Computed values

Task: estimate the r2SCAN+rVV10 result for AgHgZnGaSe4 in I-4.
Answer: magnetization M 0.0 μB per atom

Q: What does r2SCAN+rVV10 give for pyrite-type zinc diselenide?
A: The magnetization M is 0.0 μB per atom.

Task: estimate the r2SCAN+rVV10 result for CdGe11Se12 in Pmc21.
Answer: magnetization M 0.0 μB per atom

As measured, Fe2CoSi (F-43m) has a saturation moment per atom of 1.3 μB (polycrystal, 1.8 K, SQUID magnetometry).
Task: estimate the r2SCAN meta-GGA result for XA-type Fe₂CoSi.
Answer: magnetization M 1.3 μB per atom